According to DFT-PBE, Ag2MoO4 (space group Fddd) has a volume of 18 Å³ per atom. In experiments on Ag2MoO4 (Fd-3m), the volume is 14.45 Å³/atom (298 K, diffraction).
According to DFT-r2SCAN, La3Yb2Sb3As (space group P6_3/mcm) has a volume of 30 Å³ per atom.
At the r2SCAN+rVV10 level, Ag2HgSnS4 (space group P2/m) shows a volume of 20 Å³ per atom.
At the DFT-PBE level, Au3GaSCl4 (space group Cmcm) (ISPIN = 1) shows a volume of 37 Å³ per atom.
At the r2SCAN+rVV10 level, Rb2YBiS4 (space group R-3m) shows a volume of 28 Å³ per atom.
According to DFT-PBE, wurtzite ZnO (space group P6_3mc) has a volume of 12 Å³ per atom. When it is measured, the volume is 11.90 Å³/atom (293 K, diffraction).
According to DFT-PBEsol, TiCo4P2 (space group P42/mnm) has a volume of 11 Å³ per atom.
According to DFT-r2SCAN, NdThOs3Si3 (space group P4/nmm) has a volume of 19 Å³ per atom.
According to r2SCAN+rVV10, Ca5Sn3 (space group P63/mcm) has a volume of 32 Å³ per atom.
According to DFT-r2SCAN, Mg5Fe2H12 (space group Cm) has a volume of 8 Å³ per atom.
According to DFT-HSE06, BaSrBi2O6 (space group Cm) has a volume of 16 Å³ per atom.
At the r2SCAN+rVV10 level, K2Cu2Te5 (space group Cmcm) shows a volume of 29 Å³ per atom.
At the r2SCAN+rVV10 level, RbTl4Cl5 (space group Pmn21) shows a volume of 32 Å³ per atom.
According to DFT-r2SCAN, Ca3AsCl3 (space group Pm-3m) has a volume of 27 Å³ per atom.
At the r2SCAN+U level, Cs6V2Br5F7 (space group P4mm) shows a volume of 26 Å³ per atom.
According to DFT-r2SCAN, CsLuMnS3 (space group Cmcm) has a volume of 27 Å³ per atom.